Calculated properties

A15 V3Ga (Pm-3n) was studied in PET-OMAD-S (machine-learned potential), where its volume equals 13.2 Å³ per atom.
Within DFT-r2SCAN, GeSiO4 (Cmmm, orthorhombic) is found to have a volume of 8.5 Å³ per atom.
half-Heusler ScNiBi (F-43m, cubic) was studied in DFT-PBEsol, where its volume equals 19.6 Å³ per atom.
Zr2TiSnS8 (C2/m) (+2.4% biaxial strain in the (100) plane) was studied in DFT-PBE, where its volume equals 23.9 Å³ per atom.
Within PET-OMAD-S (machine-learned potential), Cd5Hg3Te8 (Cm, monoclinic) is found to have a volume of 34.4 Å³ per atom.
GaAl2PAs2 (I-4m2) (+1% biaxial strain in the (001) plane) was studied in PBE+D3(BJ), where its volume equals 22.3 Å³ per atom.
ZrSi3O8 (R3m, rhombohedral) (at 0.5 gigapascals) was studied in PET-OMAD-S+D3(BJ) (machine-learned potential), where its volume equals 19.7 Å³ per atom.
Within MACE-MPA-0 (machine-learned potential), Cs2Na2Sb2O5 (Cm, monoclinic) (ε_biax = -1% in the (010) plane) is found to have a volume of 25.3 Å³ per atom.
Ti5Pt5Ge3Si2 (R3m, rhombohedral) (ε_biax = +1.2% in the (0001) plane) was studied in SevenNet-0 (machine-learned potential), where its volume equals 17.7 Å³ per atom.
Within DFT-PBEsol, BiSb (P63mc) is found to have a volume of 39.8 Å³ per atom.
Within DFT-PBEsol, NaCuH2O2 (C2, monoclinic) is found to have a volume of 10.8 Å³ per atom.
ScIn4GaN6 (P3m1, trigonal) was studied in DFT (LDA), where its volume equals 14.2 Å³ per atom.
Within PET-OMat-S (machine-learned potential), Mg3Zn3S5Se (P3m1) is found to have a volume of 22.2 Å³ per atom.
YFeCo3B (P6/mmm, hexagonal) was studied in DFT-PBE, where its volume equals 12.5 Å³ per atom.
Within SevenNet-0 (machine-learned potential), Sn3Ge3N8 (R-3m) (+1.5% biaxial strain in the (0001) plane) is found to have a volume of 12.2 Å³ per atom.
Within CHGNet 0.3.0+D3(BJ) (machine-learned potential), zinc-blende GaSb (F-43m, cubic) (ε_biax = -4.5% in the (111) plane) is found to have a volume of 27.5 Å³ per atom.
Within DFT-PBEsol, Cd5S2SeTe2 (R3m, rhombohedral) is found to have a volume of 29.0 Å³ per atom.
Within DFT-r2SCAN, Ta2VC3 (C2/c, monoclinic) is found to have a volume of 10.5 Å³ per atom.
Within PBE+D3(BJ), fcc Au (at 16 gigapascals) is found to have a volume of 16.2 Å³ per atom. As measured, Au (Fm-3m) at ambient pressure has a volume of 16.88 Å³/atom (293 K, diffraction).
cubic Mg2Ge was studied in PET-MAD-S 1.6+D3(BJ) (machine-learned potential), where its volume equals 21.1 Å³ per atom.
Within PET-MAD-S 1.6 (machine-learned potential), quartz-type GaAsO4 (ε_biax = +1.6% in the (10-10) plane) is found to have a volume of 14.0 Å³ per atom. In the lab, unstrained GaAsO4 (P3121) shows a volume of 13.61 Å³/atom (173 K, diffraction).
Sc2AsPO8 (I-4m2) (-1.5% biaxial strain in the (001) plane) was studied in DFT-r2SCAN, where its volume equals 10.9 Å³ per atom.
TaNb3Co12 (Pmm2, orthorhombic) (ε_[010] = -3.6%, uniaxial) was studied in DFT-PBEsol, where its volume equals 11.4 Å³ per atom.
KLaSn2O6 (P4/mmm) (+2% biaxial strain in the (110) plane) was studied in PET-OMat-S (machine-learned potential), where its volume equals 14.3 Å³ per atom.
MgZn2O3 (Cm, monoclinic) (50% unlike-species pairs, Cm ordering) was studied in rigid-ion Morse (force field), where its volume equals 11.8 Å³ per atom.
Within DFT-PBEsol, PdSi2 (I4/mcm, tetragonal) is found to have a volume of 14.7 Å³ per atom.
ilmenite ZnSnO3 was studied in DFT-PBE, where its volume equals 11.9 Å³ per atom.
AuAg2In2 (Aea2, orthorhombic) was studied in PET-OMAD-S (machine-learned potential), where its volume equals 20.6 Å³ per atom.
Si2CO6 (C2, monoclinic) (ε_[010] = +2.4%, uniaxial) was studied in DFT (LDA), where its volume equals 10.2 Å³ per atom.
LiBiO3 (R-3c, rhombohedral) was studied in AM05, where its volume equals 12.2 Å³ per atom.
Ta3TiSi8 (C222, orthorhombic) (ε_[010] = -2.4%, uniaxial) was studied in MACE-MPA-0 (machine-learned potential), where its volume equals 14.3 Å³ per atom.
Within DFT-PBEsol, Na2O (Pn-3m, cubic) is found to have a volume of 20.9 Å³ per atom. In experiments on Na2O (Fm-3m), the volume is 14.25 Å³/atom (diffraction).